We ran DFT (PBEsol) on Rb5LiSOTe (space group P4mm, No. 99) and found that its volume is 38.1 Å3/atom. We ran DFT (LDA) on Sn4STe3 (space group R-3m) and found that its calculated electronic band gap is 0.00 eV. When LaPtGe2Sn (space group I4mm, No. 107) is calculated with rev-vdW-DF2, the formation energy is -0.62 eV per atom. We ran optB86b-vdW on Pb3Ge3S2Se2Te2 (space group Cm, No. 8) and found that its calculated direct gap E_g,dir is 0.721 eV. When Ti3Mo2Co (space group P4/mmm, No. 123) is calculated with WC, the density of states N(E) averaged over approximately E_F ± 0.2 eV is 1.109 states/eV per atom, the spin polarisation in the vicinity of the Fermi level is -0.47 % and the largest atomic spin magnetic moment is 0.516 μ_B. When Ti4NiGaC2 (space group P-6m2, No. 187) is calculated with MACE-MPA-0 (machine-learned potential), the Hill shear modulus is 50.64 GPa, the aggregate Young's modulus Y (VRH) is 136.0 GPa, the elastic stiffness coefficient c11 is 243.5 GPa, the elastic stiffness coefficient c12 is 92.59 GPa, the elastic stiffness coefficient c13 is 97.03 GPa and the elastic stiffness coefficient c33 is 238.1 GPa. When VAu4 (space group I4/mmm, No. 139) is calculated with DFT (r2SCAN) (remark: without LO-TO splitting), the highest optical phonon frequency at Γ is 248 cm-1. When SrRh2Zn (space group R-3m, No. 166) is calculated with optPBE-vdW, the volume is 22.8 Å3/atom. When chalcopyrite MgGeP2 is calculated with DFT (r2SCAN), the lowest zone-center optical phonon frequency (negative if imaginary) is 114.8 cm-1. We ran DFT (r2SCAN) on MoAs (space group P-6m2, No. 187) (-3% axial strain along [0001] at fixed cross-section) and found that its density of states N(E) averaged over approximately E_F ± 0.2 eV is 0.456 states/eV per atom, its Fermi velocity averaged over the Fermi surface is 5.368 10⁵ m/s, its unscreened plasma energy averaged over polarisation directions is 5.001 eV, its Drude plasma frequency for light polarized in the basal plane is 4.779 eV, its c-axis Drude plasma frequency is 5.416 eV and its orientationally averaged ρλ figure of merit is 12.19 10⁻¹⁶ Ω m². We ran HSEsol on YPt3P (space group P4mm) (-3% biaxial strain in the (001) plane) and found that its calculated electronic band gap is 0.00 eV. We ran DFT (LDA) on AgYGaSn (space group Pmmm, No. 47) and found that its density of states N(E) averaged over approximately E_F ± 0.2 eV is 0.385 states/eV per atom and its Fermi velocity averaged over the Fermi surface is 7.480 10⁵ m/s. When Na2LaTlI6 (space group R3, No. 146) (under 1 GPa pressure) is calculated with hybrid DFT (HSE06), the calculated direct gap E_g,dir is 3.937 eV. We ran PET-MAD-S 1.6 (machine-learned potential) on CuInAl3GaO8 (space group R3m) (-1.5% biaxial strain in the (0001) plane) and found that its energy relative to the unstrained structure is 4.739 meV atom⁻¹ and its ⟨σ_∥⟩ (tension positive) is -5.161 GPa. We ran HISS on LaScSe2O2 (space group Aea2, No. 41) and found that its volume is 18.6 Å3/atom. We ran DFT (LDA) on VNb2Mn3 (space group P4/mmm, No. 123) (remark: doubtful: it includes the strain energy of another functional's geometry) and found that its formation energy is -0.13 eV per atom. When TiW2O8 (space group C2/m) is calculated with hybrid DFT (HSE06), the calculated direct gap E_g,dir is 3.687 eV. We ran DFT (r2SCAN) on CsNaSeF6 (space group P312, No. 149) ((0001) in-plane biaxial strain of -2%) (remark: without LO-TO splitting) and found that its highest optical phonon frequency at Γ is 528 cm-1. When ZrNbV4 (space group F-43m, No. 216) is calculated with rev-vdW-DF2, the density of states N(E) averaged over approximately E_F ± 0.2 eV is 1.731 states/eV per atom. When CsAgCl2 (space group P4/nmm) is calculated with hybrid DFT (HSE06), the calculated electronic band gap is 3.68 eV. As measured, CsAgCl2 (Cmcm) has an optical gap of 4.38 eV (powder, indirect, microcrystals grown with NaCl additive (Na/Ag = 0.5), Tauc plot). When LiSb3O4I2 (space group Amm2, No. 38) is calculated with DFT (r2SCAN), the electron effective mass m* is 0.41 mₑ. We ran HISS+SOC on VMoNbC3 (space group Imm2) and found that its calculated electronic band gap is 0.00 eV. When KLaO2 (space group R-3m) (at 5 GPa) is calculated with PET-MAD-S 1.6 (machine-learned potential), the volume is 17.3 Å3/atom. When KLaO2 (R-3m) at ambient pressure is measured, the volume is 18.49 Å³/atom (diffraction). When ScVO4 (space group P2/c) (at 12 GPa) is calculated with DFT (PBEsol) (remark: doubtful: two programs disagree under PBEsol), the static dielectric constant ε_0 is 22.0. When HgPbS2 (space group P-4m2, No. 115) (under 1.5 GPa pressure) is calculated with N12, the lowest zone-center optical phonon frequency (negative if imaginary) is 26.45 cm-1. We ran DFT (PBEsol) on Rb3La3S3Te2Se (space group Cm, No. 8) and found that its calculated direct gap E_g,dir is 2.132 eV. When MgCaScIn (space group F-43m) is calculated with DFT (PBEsol), the formation energy is -0.28 eV per atom. When HfZrNbN3 (space group P63mc, No. 186) is calculated with DFT (PBEsol) (remark: without LO-TO splitting), the highest optical phonon frequency at Γ is 664 cm-1. When Sr2AuCu (space group Fm-3m, No. 225) is calculated with AM05, the formation energy is -0.24 eV per atom. When TaMoGe2Si2 (space group Amm2) is calculated with SevenNet-l3i5 (machine-learned potential), the lowest zone-center optical phonon frequency (negative if imaginary) is 73.76 cm-1. We ran hybrid DFT (HSE06) on Zr3GeO8 (space group I-42m, No. 121) ((110) in-plane biaxial strain of +2%) and found that its calculated electronic band gap is 5.54 eV. When PNSe (space group P32, No. 145) is calculated with RPA@r2SCAN, the formation energy is 0.12 eV per atom.